formula, symmetry, case, method, remark, result, lab value
tetragonal GeTe, "P4/m, tetragonal", -, PET-MAD-S 1.6 (machine-learned potential), -, volume per atom 33 Å3/atom, GeTe (Fm-3m): volume 27.16 Å³/atom (diffraction)
RuAl8, -, "(100) film, about 13 Å thick ({110} on the underlying cubic axes), with Co for the outermost Al", N12, -, electron work function 4.4 eV, -
triclinic BiO4Ta, "P-1, triclinic", "Se substituting for O (SeO) (site 3 of 8), 1 in 16", OFR2, -, calculated largest spacing between adjacent energy levels near the Fermi level 2.123 eV; calculated ε(lowest unoccupied) − ε(highest occupied) 2.123 eV, "undoped BiO4Ta (P-1): band gap 2.77 eV (powder, UV-visible diffuse reflectance)"
As4Se3O4, Amm2, -, SevenNet-l3i5 (machine-learned potential), doubtful: it relaxed to a cell whose proportions differ from the given one's by over 8%, Γ-point frequency of the computational cell's topmost phonon branch 523.2 cm^-1, -
tetragonal Pd5Se8, "I-4m2, tetragonal", -, LAK, -, electronic density of states near the Fermi level (within about 0.4 eV) 0.364 states/eV per atom, -
orthorhombic Al6Rh5Ru, "Immm, orthorhombic", -, r²SCAN, -, electronic density of states near the Fermi level (within about 0.4 eV) 0.163 states/eV per atom, -
orthorhombic Au2Se4SiSr, "I222, orthorhombic", -, WC, -, calculated minimum direct energy gap 1.307 eV, -
trigonal Ga2STe, "P-3m1, trigonal", "two-dimensional structure, 4 layers", LDA, -, ionization potential 5.6 eV, -
rhombohedral In2S3Sb2Te3, "R3m, rhombohedral", "Zn substituting for In (ZnIn) (next to 6 S), 12.5% Zn", r²SCAN+D3(BJ), -, cell parameter a 4.032 Å; cell parameter along the c axis 57.91 Å; average distance from the impurity site to the 6 nearest atoms 2.917 Å; per-atom volume change ΔV/V0 -0.172 %, -
tetragonal AgTi2, "I4/mmm, tetragonal", "Si substituting for Ti (SiTi), 1 in 18", r²SCAN, -, substitution energy -0.7 eV, -
rhombohedral O3OsTl, "R-3, rhombohedral", -, SevenNet-0 (machine-learned potential), doubtful: it relaxed to a cell whose proportions differ from the given one's by over 8%, formation energy from the elements -0.9 eV atom⁻¹, -
cubic AlPt3, "Pm-3m, cubic", -, EAM (force field), -, Voigt–Reuss–Hill shear modulus 60.84 GPa; VRH Young's modulus 168.6 GPa; C11 304.4 GPa; C12 215.6 GPa; C44 75.15 GPa; VRH Poisson's ratio 0.385, -
trigonal Ba7CaSr4, "P-3m1, trigonal", -, r²SCAN+D3(BJ)-ATM, doubtful: it includes the strain energy of another functional's geometry, formation energy from the elements 0.0 eV atom⁻¹, -
cubic Cu4SnZn, "F-43m, cubic", "As substituting for Sn (AsSn), 1 in 4", r²SCAN+rVV10, doubtful, substitution energy 0.7 eV, -
orthorhombic CV3 (100), "Pmmn, orthorhombic", 8.3 Å film, r²SCAN, -, magnetic moment 0.2 μ_B/atom, -
AgBiSnS4, Imma, -, r²SCAN, -, cell parameter a 7.765 Å; cell parameter along the b axis 7.942 Å; cell parameter along the c axis 11.18 Å, -
Ag, Fm-3m, "(311) surface, 12.2 Å film", HSE, -, calculated band-gap energy 0.0 eV, "bulk Ag (Fm-3m): band gap 0 eV (a metal, no gap)"
tetragonal ScSn2Zr3, "P-4m2, tetragonal", "neutral C at an interstitial site (C_i), 24-atom cell, from the pure elements", LDA, doubtful: it includes the strain energy of another functional's geometry, defect formation enthalpy ΔHf -1.0 eV, -
AlCTi2 MAX phase, -, "Ir substituting for Al (IrAl), 25% Ir", LDA, -, electronic density of states near the Fermi level (within about 0.4 eV) 0.491 states/eV per atom, -
Al2B2P3Sb, R3m, -, HSE, -, calculated minimum direct energy gap 1.493 eV; reciprocal of the direction-averaged inverse hole effective mass 0.302 m₀, -
MgV2O6, C2/m, "neutral Mg interstitial, 27-atom cell", DD-r²SCANH, doubtful, calculated largest spacing between adjacent energy levels near the Fermi level 2.380 eV, -
orthorhombic Cu2SeSiTe2 (010), "Cmc21, orthorhombic", 10.5 Å film, BEEF-vdW, -, ionization potential 5.0 eV, -
Ba3CaCo2Na2N2, Fmmm, -, HSE, -, formation energy from the elements 0.1 eV atom⁻¹, -
cubic Ga2LaSc, "Fm-3m, cubic", "neutral vacant Ga site (VGa), 32-atom cell", HSE, -, electronic density of states near the Fermi level (within about 0.4 eV) 0.454 states/eV per atom, -
HgZn2S3, P3m1, -, PET-OMat-S+D3(BJ) (machine-learned potential), without LO-TO splitting, highest Γ-point phonon frequency 338 cm^-1, -
orthorhombic AsGa3NP (010), "Imm2, orthorhombic", 5.5 Å film, HSEsol, doubtful: it includes the strain energy of another functional's geometry, specific surface energy 0.9 J/m², -
tetragonal Ca4GaP, "P4/mmm, tetragonal", -, HSE, -, C33 81.47 GPa; C44 15.64 GPa; VRH Poisson's ratio 0.240, -
škáchaite (C2CaCoO6), -, "neutral vacant Co site (VCo), 40-atom cell", r²SCAN, -, M_tot per cell 11 μ_B; max. atomic spin moment ms 3.002 μ_B, -
triclinic GeO4Sn3, "P1, triclinic", -, r²SCAN+rVV10, -, calculated band-gap energy 1.9 eV, -
Ir2ZnAl, P4/mmm, -, r²SCAN, -, bulk elastic modulus 239 GPa, -
tetragonal Al4Ni3Pt, "I4/mmm, tetragonal", "Cd substituting for Al (CdAl), 1 in 16", HSE, -, electronic density of states near the Fermi level (within about 0.4 eV) 0.328 states/eV per atom, -
cubic AlCuIrZr, "F-43m, cubic", -, HSE, -, calculated band-gap energy 0.0 eV, -